DFT results

Fe6NiPtN2 (space group P4/mmm, tetragonal) (ordering with P4/mmm symmetry, 33% of pairs unlike) was studied in DFT-r2SCAN, where its net magnetic moment μ equals 1.76 μB per atom. Within DFT-PBEsol, MnAl (space group P4/mmm, tetragonal) ([001] axis strained uniaxially by -1.5%) is found to have a net magnetic moment μ of 1.14 μB per atom. Within DFT-PBEsol, Co2Au10InSn3 (space group Cm, monoclinic) (ferromagnetic (110) planes stacked antiferromagnetically) is found to have a net magnetic moment μ of 0.00 μB per atom. MoNi3 (space group R-3m, rhombohedral) (in the MoPd3 lattice) was studied in DFT-HSE06, where its net magnetic moment μ equals 0.72 μB per atom. Cs2CuNiCl6 (space group P-3m1) (on the lattice of Rb2CuNiCl6) was studied in r2SCAN+rVV10, where its net magnetic moment μ equals 0.30 μB per atom. When HoCo3B2 (P6/mmm) is measured, the saturation moment per atom is 1.627 μB (magnetization at 4.2 K up to 7 T). Within LDA+U, HoCo3B2 (space group P6/mmm) is found to have a net magnetic moment μ of 0.67 μB per atom. PuNTe (space group P4/nmm, tetragonal) was studied in rVV10, where its net magnetic moment μ equals 1.17 μB per atom. Within DFT-PBEsol, RuCo2IrRh2Al6 (space group Pmm2) (Pmm2 order with 17% unlike pairs) is found to have a net magnetic moment μ of 0.01 μB per atom. Within DFT-PBEsol, TaCo2 (space group Fd-3m) (+1.5% biaxial strain in the (001) plane, other dimensions held) is found to have a net magnetic moment μ of 0.22 μB per atom. Ti2VSnSe8 (space group P3m1, trigonal) was studied in r2SCAN+rVV10, where its net magnetic moment μ equals 0.09 μB per atom. LaCrO4 (space group I41/a, tetragonal) (ferromagnetic (001) planes stacked antiferromagnetically) was studied in TASK, where its net magnetic moment μ equals 0.00 μB per atom. Within DFT-r2SCAN, Fe2Si (space group P4/mmm) (spins alternating (110) planes) is found to have a net magnetic moment μ of 0.00 μB per atom. Within DFT-HSE06, RbFeO6I (space group P312, trigonal) (under an applied pressure of 20 GPa) is found to have a net magnetic moment μ of 0.22 μB per atom. LuNiF5 (space group C2/c, monoclinic) was studied in DFT-HSE06, where its net magnetic moment μ equals 0.29 μB per atom. CaCoAgSi2 (space group I-4m2, tetragonal) (in the CaCoCuSi2 lattice) was studied in WC, where its net magnetic moment μ equals 0.09 μB per atom. Within DFT-r2SCAN, BaCrF6 (space group R-3m, rhombohedral) (ferromagnetic (10-10) planes stacked antiferromagnetically) is found to have a net magnetic moment μ of 0.00 μB per atom. Measurements on unstrained Co0.25Pt0.75 (Pm-3m) find a saturation moment per atom of 0.7 μB. CoPt3 (space group Pm-3m) (-1% uniaxial strain along [001]) was studied in DFT-r2SCAN, where its net magnetic moment μ equals 0.76 μB per atom. ordered SrCuCrTe0.5S2.5 (space group Pm, monoclinic) (in the Ba2Cu2Cr2TeS5 lattice) was studied in DFT (LDA), where its net magnetic moment μ equals 0.50 μB per atom. Within DFT-HSE06, RbCo2Se2 (space group I4/mmm) is found to have a net magnetic moment μ of 0.99 μB per atom. LaNd2SnO (space group P4/mmm) was studied in DFT-HSE06, where its net magnetic moment μ equals 1.56 μB per atom. Within DFT-r2SCAN, CoPd2Zn (space group P4mm) is found to have a net magnetic moment μ of 0.48 μB per atom. Within DFT-PBEsol, SrIrRhO6 (space group P312) is found to have a net magnetic moment μ of 0.20 μB per atom. MnAu8Cu2 (space group C2/m, monoclinic) (+0.75% (100) biaxial strain) was studied in DFT-PBEsol, where its net magnetic moment μ equals 0.37 μB per atom. FeRhNi2 (space group P4/mmm, tetragonal) was studied in TPSS, where its net magnetic moment μ equals 1.26 μB per atom.